| compound | space group | case | method | volume [Å³ per atom] | experiment |
|---|---|---|---|---|---|
| MoPtGa | Cmmm | -1% uniaxial strain along [100] | PET-OMat-S (machine-learned potential) | 15.5 | - |
| cubic Sc2O3 | Ia-3 | - | MACE-MPA-0 (machine-learned potential) | 12.2 | volume = 11.92 Å³/atom (diffraction) |
| GeH4 | P212121 | - | r2SCAN+rVV10 | 12.6 | - |
| Al4CuIr3 | I4/mmm | 50% unlike-species pairs, I4/mmm ordering | DFT-PBEsol | 13.3 | - |
| TaIr3Al2 | P4/mmm | - | PET-MAD-S 1.6 (machine-learned potential) | 14.3 | - |
| HfNb3O8 | Pmmm | - | MACE-MPA-0 (machine-learned potential) | 12.4 | - |
| CdZn2Se3 | Cmc21 | - | DFT-r2SCAN | 24.7 | - |
| TaRb3SeTe3 | Cmc21 | 40% unlike-species pairs, Cm ordering | DFT-PBEsol | 39.9 | - |